r2SCAN meta-GGA predicts that Li2BaCu (P-6m2, no. 187) has a V/N of 30 Å3/atom. HSE06 hybrid DFT predicts that Sr2BiSbO6 (P2_1/c, no. 14) has a V/N of 15 Å3/atom. r2SCAN+rVV10 gives fergusonite YNbO4 a V/N of 12 Å3/atom. In the lab, it shows a volume of 12.22 Å³/atom (diffraction). r2SCAN meta-GGA gives PbY2Th2O6 (I4/mmm, no. 139) a V/N of 18 Å3/atom. DFT (PBEsol) predicts that MoSi (Pm-3m) has a V/N of 14 Å3/atom. r2SCAN meta-GGA predicts that Ba3GeS4 (R3m, no. 160) has a V/N of 32 Å3/atom. r2SCAN meta-GGA gives Na2MgCl4 (Pc) (no spin) a V/N of 28 Å3/atom. r2SCAN meta-GGA predicts that LaIr3Be2 (P6/mmm) has a V/N of 15 Å3/atom.